Simulation summary

| Compound | Space group | Case | Functional | Result | experimental value |
|---|---|---|---|---|---|
| Fe₅Hf | F4̄3m, no. 216 | Hf-site Sc, 1 in 4 | HSE | average DOS within approximately ±0.4 eV of the Fermi level 0.190 states/eV per atom; spin polarization ratio near the Fermi energy 15.48 %; total spin magnetic moment of the cell 47.97 Bohr magnetons; largest local magnetic moment (spin contribution) 3.094 Bohr magnetons | - |
| InYO₃ | P6₃cm, no. 185 | O-site C (site 3 of 4), 1 in 18 | r²SCAN+D3(BJ)-ATM | theoretical largest gap near E_F 1.352 eV; theoretical HOMO-LUMO gap 1.352 eV | undoped InYO3 (P63cm): band gap = 3.8 eV (powder, diffuse reflectance edge) |